{"compound": "Ca7Tl3N2", "space_group": "Cmmm, No. 65", "method": "DFT (r2SCAN)", "volume [Å³ per atom]": 24.5, "experiment": "volume 24.67 Å³/atom (diffraction)"}
{"compound": "cubic double perovskite Ba2MgOsO6", "method": "DFT (r2SCAN)", "volume [Å³ per atom]": 13.2}
{"compound": "CsBaIF2", "space_group": "I4mm, No. 107", "method": "DFT (r2SCAN)", "volume [Å³ per atom]": 31.5}
{"compound": "TlAgTiTe3", "space_group": "P21/m", "method": "DFT (r2SCAN)", "volume [Å³ per atom]": 28.9}
{"compound": "mercuric bromide (HgBr2)", "space_group": "P-3m1, No. 164", "method": "r²SCAN+D4", "volume [Å³ per atom]": 30.0, "experiment": "HgBr2 (Cmc21): volume 32.73 Å³/atom (diffraction)"}
{"compound": "Sn4O7", "space_group": "Pm, No. 6", "system": "no spin", "method": "r²SCAN+rVV10", "volume [Å³ per atom]": 13.0}
{"compound": "LuAuGe", "space_group": "P63mc, No. 186", "method": "DFT (PBEsol)", "volume [Å³ per atom]": 19.4, "experiment": "volume 19.68 Å³/atom (diffraction)"}
{"compound": "FeGe", "space_group": "C2/m", "method": "DFT (r2SCAN)", "volume [Å³ per atom]": 14.2, "experiment": "FeGe (P213): volume 12.89 Å³/atom (diffraction)"}